Computed values

With SevenNet-l3i5 (machine-learned potential), we obtain for IrNi₅ in Cmmm (remark: without LO-TO splitting) a highest phonon wavenumber at q = 0 (without LO–TO splitting) of 278 cm^-1.
Calculations on chalcopyrite ZnGeAs2 in I-42d (-1% uniaxial strain along [100]) with SevenNet-0 (machine-learned potential) yield an elastic strain energy of 0.236 meV per atom and an applied uniaxial stress (σ > 0 for tension) of -0.323 GPa.
With r2SCAN+SOC, we obtain for Zr4CuZn in P4/mmm an average volume per atom of 20 Å³ per atom.
Calculations on Cu₄Zn₂Sn₂SeS₇ in Pm with r²SCAN yield a directionally averaged hole effective mass (harmonic mean) of 0.302 m_e, a frequency of the highest optical mode at Γ in the computed cell of 350.5 cm^-1 and an alloy formation enthalpy from the Pmn21 parent compounds Cu₂ZnSnS₄ and Cu₂ZnSnSe₄ of 2.938 meV per atom.
With DFT-LDA, we obtain for hexagonal Gd2O3 in P-3m1 (+3.38% shear strain between [1-100] and [0001]) a maximum spin magnetic moment on a single atom of 6.869 μ_B.
With HSE, we obtain for CaRuPtSi2 in I-4m2 an average volume per atom of 17 Å³ per atom.
Experimentally, unstrained Ta2O5 (phase not stated) has a static permittivity of 27 (293 K). Calculations on tantalum pentoxide in Cmmm (+3% shear deformation between [001] and [100]) with r2SCAN+D3(BJ) (remark: doubtful) yield a static k value of 231.
Calculations on Y₂AlInI₈ in P1̄ with r2SCAN+SOC (remark: doubtful: it includes the strain energy of another functional's geometry) yield a formation energy from the elements of -1.3 eV/atom.
With r²SCAN, we obtain for KPbSeI in R3m an average volume per atom of 36 Å³ per atom.
With MACE-MPA-0 (machine-learned potential), we obtain for CdZn₃S₃Te in P3m1 an average volume per atom of 24 Å³ per atom.
With WC, we obtain for ZrNi₂Si₂ in I4/mmm a calculated band gap E_g of 0.0 eV.
With vdW-DF3-opt1, we obtain for NbWB2 in Amm2 an average volume per atom of 11 Å³ per atom.
With GGA-PBEsol, we obtain for TiHg in Pmma a lowest optical phonon frequency at Γ (imaginary shown as negative) of 65.05 cm^-1.
With HSE, we obtain for In₂Al₅N₄As₃ in Cm a calculated band gap E_g of 0.0 eV.
With HSE, we obtain for Ta₃W₂Nb in P4/mmm a bulk modulus B of 229 GPa.
With HISS, we obtain for MgPb2SnS4 in P2/m a calculated minimum vertical band gap of 0.254 eV.
With GGA-PBEsol, we obtain for K₂YO₆I in Fm3̄m (+2% isotropic strain within the (001) plane) a lowest optical phonon frequency at Γ (imaginary shown as negative) of 100.4 cm^-1.
Calculations on SnPtS₄ in P3̄m1 with PET-OMat-S+D3(BJ) (machine-learned potential) yield a VRH shear modulus G of 29.60 GPa, a VRH-averaged elastic modulus E of 72.73 GPa, a C11 of 159.0 GPa, a C12 of 47.29 GPa, a C13 of 24.03 GPa and a C33 of 29.89 GPa.
Calculations on Ti₂Se in P4/nmm (in the unit cell of Zr₂Se) with WC yield a density of states within about 0.2 eV of the Fermi energy of 0.656 states/eV per atom.
With BLYP, we obtain for NaO in Immm an average electron effective mass of 0.81 m_e.
With r²SCAN, we obtain for MgAgBr₃ in R3̄ an average volume per atom of 27 Å³ per atom.
Calculations on Rb₂CrF₅ in P4/mmm (+4.5% biaxial strain in (001), no Poisson relaxation) with PET-OMat-S+D3(BJ) (machine-learned potential) yield a frequency of the highest optical mode at Γ in the computed cell of 584.8 cm^-1, an elastic strain energy of 10.07 meV per atom and a mean in-plane stress σ_∥ (positive = tensile) of 1.684 GPa.
Measurements on SbNbO4 (Pna21) find a volume of 13.47 Å³/atom (diffraction). With SevenNet-l3i5+D3(BJ) (machine-learned potential), we obtain for SbNbO₄ in P2₁/c an average volume per atom of 14 Å³ per atom.
Calculations on Y₂CdCu₃ in P4mm with PET-OMat-S (machine-learned potential) yield a lowest optical phonon frequency at Γ (imaginary shown as negative) of 57.58 cm^-1.